| crystal | symmetry | system | method | remark | result | observed |
|---|---|---|---|---|---|---|
| (11-20)-oriented Al2PAs surface | P3m1, trigonal | 5.9 Å thick layer | DFT (r2SCAN) | - | E_vac − E_CBM 4.4 eV | - |
| Ru2CoAl3 | Cmmm, orthorhombic | - | DFT (PBEsol) | - | average DOS within approximately ±0.2 eV of the Fermi level 0.746 states/eV per atom; Hill shear modulus 113.5 GPa; Hill-averaged Young's modulus 288.3 GPa | - |
| WC-type NbN | P-6m2 | (11-20) surface, 10.3 Å film | PET-OMAD-S (machine-learned potential) | - | surface energy 2.8 J m-2 | - |
| Sb2SeTe2 | Pm, monoclinic | nanosheet, 1L | HSE06@PBE | doubtful | E_vac − E_CBM 4.2 eV | - |
| NiMoP2 | P63/mmc, hexagonal | neutral native Ni interstitial (Ni_i), cell size N_atoms = 32 | DFT (r2SCAN) | - | average DOS within approximately ±0.4 eV of the Fermi level 0.304 states/eV per atom | - |
| NbAl5 | C2/c, monoclinic | substitutional Zn on the Al site (Zn_Al) (next to 10 Al and 2 Nb), sublattice concentration 1/30 | PET-OMAD-S (machine-learned potential) | - | substitutional energy 0.3 eV | - |
| In5P3Sb2 | Cm, monoclinic | neutral P vacancy (V_P) (site 3 of 3), 30-site supercell, all Δμ = 0 relative to the elemental phases | r2SCAN+rVV10+SOC | doubtful: it includes the strain energy of another functional's geometry | ΔE_f 2.8 eV | - |
| (110)-oriented MnAu4 surface | I4/m, tetragonal | 9.1 Å thick layer | DFT (LDA) | - | net spin moment 0.8 μ_B/atom | - |
| W2MoSi6 | Fmmm, orthorhombic | neutral W vacancy (V_W), 27-site supercell, all Δμ = 0 relative to the elemental phases | PET-OMAD-S (machine-learned potential) | - | ΔE_f 3.5 eV | - |
| LiCrPBr | P3m1, trigonal | - | DFT (r2SCAN) | - | reciprocal of the direction-averaged inverse hole effective mass 1.161 m0; largest atomic spin magnetic moment 3.158 Bohr magnetons | - |
| AlInGa2O6 | R3, rhombohedral | - | DFT (PBEsol) | - | formation energy -2.1 eV atom⁻¹ | - |
| PtNiSi2 | Pmn21, orthorhombic | - | PET-OMat-S (machine-learned potential) | - | atomic volume 14 Å3/atom | - |
| ReRuB4 | P-6m2 | neutral Ru vacancy, 24-atom cell | r2SCAN+rVV10 | - | average DOS within approximately ±0.4 eV of the Fermi level 0.255 states/eV per atom | - |
| NaCl | - | (001) thin film, ca. 14 Å thick, outermost sodium exchanged for silver | DFT (PBE) | - | IP 5.8 eV | - |
| NiAs-type ZrTe | - | substitutional Cl on the Te site (Cl_Te), sublattice concentration 1/18 | PET-OMat-S (machine-learned potential) | - | substitutional energy 0.3 eV | - |
| Ga2SeS | P3m1, trigonal | - | optB88-vdW | - | theoretical VBM–CBM gap 1.0 eV | - |
| CoNi3Al4 | Im-3m, cubic | neutral interstitial B (B_i), cell size N_atoms = 32 | DFT (r2SCAN) | doubtful: a missing or small moment may come from starting with too little spin, or none | average DOS within approximately ±0.4 eV of the Fermi level 0.475 states/eV per atom | - |
| RuNiAl2 | P4/mmm, tetragonal | - | PET-OMat-S (machine-learned potential) | - | Hill shear modulus 96.65 GPa; Hill-averaged Young's modulus 243.8 GPa; elastic constant C11 265.6 GPa; elastic constant C12 124.4 GPa; elastic constant C13 114.4 GPa; elastic constant C33 296.9 GPa | - |
| SiC | Imm2, orthorhombic | neutral Si vacancy (V_Si), 32-atom supercell at -3% (110) epitaxial strain | DFT (PBEsol) | - | average displacement of first-nearest-neighbor atoms away from the defect site 0.093 angstrom; largest displacement magnitude among host-lattice atoms 0.136 angstrom | - |
| NbW3 | Cmmm, orthorhombic | neutral W-on-Nb antisite defect (W_Nb), cell size N_atoms = 36 | DFT (r2SCAN) | - | average displacement of first-nearest-neighbor atoms away from the defect site -0.016 angstrom; largest displacement magnitude among host-lattice atoms 0.018 angstrom | - |
| SnGe10Si | Pm, monoclinic | - | DFT (LDA) | - | average DOS within approximately ±0.4 eV of the Fermi level 0.059 states/eV per atom | - |
| AgCuAl | P3m1, trigonal | - | PET-MAD-S 1.6 (machine-learned potential) | - | atomic volume 15 Å3/atom | - |
| GaIn3N4 | P-43m, cubic | neutral Ga vacancy (V_Ga), cell size N_atoms = 32 | DFT (r2SCAN) | - | net magnetic moment of the simulation cell (spin only) 3 Bohr magnetons; largest atomic spin magnetic moment 0.539 Bohr magnetons | - |
| (100)-oriented KH2N surface | P42/ncm, tetragonal | 12.4 Å thick layer | DFT (PBEsol) | - | IP 3.5 eV | - |
| BaAl4 | - | (100) thin film, ca. 9 Å thick, outermost aluminum exchanged for indium | DFT (PBE) | - | average nearest-neighbour interatomic distance 2.918 angstrom; height difference Δz between the highest and lowest atoms 7.541 angstrom; nearest-neighbour distance from a substitution site to the rest of the slab 2.884 angstrom | - |
| WCoSi4 | P4/mmm, tetragonal | substitutional Mn on the Co site (Mn_Co), sublattice concentration 1/4 | SevenNet-0 (machine-learned potential) | - | substitutional energy 0.0 eV | - |
| Al6AsP2Sb3 | Pmm2, orthorhombic | - | PET-OMat-S (machine-learned potential) | - | formation energy -0.3 eV atom⁻¹ | - |
| (111)-oriented bcc In surface | - | 5.5 Å thick layer | DFT (PBE) | - | average nearest-neighbour interatomic distance 3.190 angstrom; film thickness (nucleus to nucleus) 3.206 angstrom; minimum interatomic distance 3.112 angstrom | - |
| TeO3 | C2/m, monoclinic | - | PBE+D3(BJ) | - | theoretical VBM–CBM gap 2.1 eV | TeO3 (VF3-type rhombohedral (phase I, beta-TeO3), R-3c): band gap 3.25 eV (powder) |
| TiNbO4 | I-4m2, tetragonal | neutral Ti vacancy (V_Ti), cell size N_atoms = 30 | DFT (PBE) | - | net magnetic moment of the simulation cell (spin only) 0.001 Bohr magnetons; largest atomic spin magnetic moment 0.000 Bohr magnetons | - |
| LaYGeI2 | R3m, rhombohedral | - | DFT (LDA) | - | formation energy -1.5 eV atom⁻¹ | - |
| CoAu3 | Pm-3m, cubic | - | PET-OMat-S (machine-learned potential) | not the ground state | Hill shear modulus 20.49 GPa; Hill-averaged Young's modulus 58.48 GPa; ΔE_mix vs. Fm-3m Au and Fm-3m Co 202.0 meV per atom; ν_VRH 0.427; polycrystalline longitudinal sound velocity 3.136 km/s; aggregate shear-wave velocity V_S 1.121 km/s | - |